Calculated properties

Within r2SCANh, BaErAgS3 (space group C2/m) (remark: 4f levels left out) is found to have a calculated least direct gap of 1.88 eV and a calculated band gap with spin-orbit coupling of 1.83 eV.

Experiment gives SrTe (Fm-3m) a smallest direct gap of 3.6 eV (optical spectroscopy). rock-salt SrTe (space group Fm-3m) was studied in HSE, where its calculated least direct gap equals 3.29 eV.

Li4TiO4 (space group Cmcm) was studied in r²SCAN, where its calculated least direct gap equals 5.21 eV.

Within HSE, CsLi2P (space group Pmmn) is found to have a calculated least direct gap of 1.65 eV.

Mg2HgCdSe4 (space group I-42m) was studied in HSE, where its calculated least direct gap equals 1.94 eV, its calculated band gap with spin-orbit coupling equals 1.81 eV, its density equals 5.07 g/cm³ and its energy above competing phases equals 9 meV/atom.

Experiment gives CsS4Sb2 (P-1) a band gap of 2.05 eV (experimental gap quoted from McCarthy and Kanatzidis). CsS4Sb2 (space group P-1, #2) was studied in HSE, where its calculated least direct gap equals 2.31 eV and its calculated band gap with spin-orbit coupling equals 1.91 eV.

Within r2SCAN+U, SrCu3Mn4O12 (space group Im-3) is found to have a calculated least direct gap of 0.87 eV.

Ag2CdSSe3Si (space group Cm, #8) was studied in HSE, where its calculated least direct gap equals 1.65 eV.

In the lab, Cs2S3 (Cmc21) shows a density of 3.47 g/cm³. Cs2S3 (space group Cmc21, #36) was studied in HSE06+D3, where its calculated least direct gap equals 2.51 eV, its density equals 3.74 g/cm³ and its energy above competing phases equals -45 meV/atom.

Within HSE, Cu2Se3Si (space group Cc, #9) is found to have a calculated least direct gap of 1.45 eV.

PbGe4O9 (space group C2) was studied in r²SCAN, where its calculated least direct gap equals 4.46 eV.

Within HSE, BaO3Zn2 (space group Immm, #71) is found to have a calculated least direct gap of 3.68 eV, a density of 6.57 g/cm³ and an energy above competing phases of 44 meV/atom.

Measurements on ClNa (Fm-3m) find a band gap of 8.6 eV (298 K). Within HSE, rocksalt ClNa is found to have a calculated least direct gap of 6.68 eV.

CdMg2S4Zn (space group I-42m, #121) was studied in HSE, where its calculated least direct gap equals 3.50 eV.

cubic spinel CoFe2O4 was studied in HSE, where its calculated least direct gap equals 2.25 eV.

MgO3Zr (space group R-3, #148) was studied in HSE, where its calculated least direct gap equals 6.23 eV.

Within HSE06+D3, AlSbTeZn (space group R3m, #160) is found to have a calculated least direct gap of 2.16 eV, a density of 5.10 g/cm³ and an energy above competing phases of 11 meV/atom.

Within HSE06+D3, Sb2TeSe2 (space group R3m) is found to have a calculated least direct gap of 0.47 eV, a density of 6.53 g/cm³ and an energy above competing phases of 7 meV/atom.

Within HSE, P4SiSnZn2 (space group I-4, #82) is found to have a calculated least direct gap of 2.17 eV and a calculated band gap with spin-orbit coupling of 1.92 eV.

Within HSEsol, Cu2S2SeSn (space group Cc, #9) is found to have a calculated least direct gap of 0.70 eV, a density of 5.23 g/cm³ and an energy above competing phases of -6 meV/atom.

Within r2SCANh, BeCdS2 (space group Pna21, #33) is found to have a calculated least direct gap of 3.66 eV, a calculated band gap with spin-orbit coupling of 3.65 eV, a density of 4.04 g/cm³ and an energy above competing phases of 32 meV/atom.

Experimentally, O6RbScSe2 (P63mc) has an optical gap of 4.9 eV (298 K, UV-vis diffuse reflectance). O6RbScSe2 (space group R-3m, #166) was studied in HSE, where its calculated least direct gap equals 5.09 eV and its calculated band gap with spin-orbit coupling equals 4.87 eV.

LaN (space group R3m, #160) was studied in r²SCAN, where its calculated least direct gap equals 1.06 eV.

Within HSE, AlGeO5Y (space group Pbam, #55) is found to have a calculated least direct gap of 6.04 eV, a calculated band gap with spin-orbit coupling of 6.03 eV, a density of 5.29 g/cm³ and an energy above competing phases of -13 meV/atom.

Al2GeS (space group I-42d) was studied in r2SCANh, where its calculated least direct gap equals 2.29 eV, its calculated band gap with spin-orbit coupling equals 1.91 eV, its density equals 3.02 g/cm³ and its energy above competing phases equals 39 meV/atom.

Within HSE, TiRuSbO6 (space group P312) is found to have a calculated least direct gap of 1.83 eV.

HgNa2O2 (space group I4/mmm, #139) was studied in HSE, where its calculated least direct gap equals 3.04 eV.

Within r²SCAN, CuBC4N4 (space group P-43m) is found to have a calculated least direct gap of 3.61 eV.

Within r2SCAN+U, tetragonal spinel Cu2GeO4 is found to have a calculated least direct gap of 2.36 eV.

Within HSE, pseudocubic P4Si3 (space group P-43m, #215) is found to have a calculated least direct gap of 1.09 eV.

Within r2SCANh, LiRhS2 (space group P-3m1) is found to have a calculated least direct gap of 2.03 eV, a density of 4.61 g/cm³ and an energy above competing phases of -23 meV/atom.

Within HSE06+D3, bytízite (Cu3SbSe3) is found to have a calculated least direct gap of 1.67 eV, a density of 6.65 g/cm³ and an energy above competing phases of 5 meV/atom.